Computed values

At the rVV10 level, 3R-niobium(IV) selenide in R3m (biaxially strained by -0.5% in the (0001) plane) shows an average volume per atom of 22.6 Å³ per atom. As measured, unstrained NbSe2 (R3m) has a volume of 21.62 Å³/atom (diffraction).
At the HISS level, Sn5Ge2Si3 in Imm2 (remark: doubtful) shows a calculated smallest direct gap of 0.232 eV.
According to PBEsol, monoclinic Ga3GdO6 in C2/m has an E_f of -2.25 eV per atom.
At the rev-vdW-DF2 level, rhombohedral bismuth selenide chloride in R3m (remark: without LO-TO splitting) shows a highest-frequency Γ mode without LO–TO splitting of 189 cm-1.